Calculated properties

r2SCAN+D3(BJ) run on ilmenite-type LiNbO3 (R-3), +1.2% biaxial strain in the (0001) plane finished: V/N = 11 Å^3/atom; vs experimental value: unstrained LiNbO3 (R-3): volume 11.26 Å³/atom (diffraction)
PET-OMat-S+D3(BJ) (machine-learned potential) run on TiWO5 (I4mm, no. 107) finished: frequency of the lowest Γ-point optical mode (negative values denote imaginary frequencies) = -187.1 cm-1
PBEsol run on Ti2NbWCo8 (Pmm2, no. 25) finished: ΔEf = -0.2 eV per atom
PBE run on Ca2SnZrO6 (Fm-3m, no. 225), at 20 GPa finished: calculated smallest valence-to-conduction band gap at the same k-point = 4.558 eV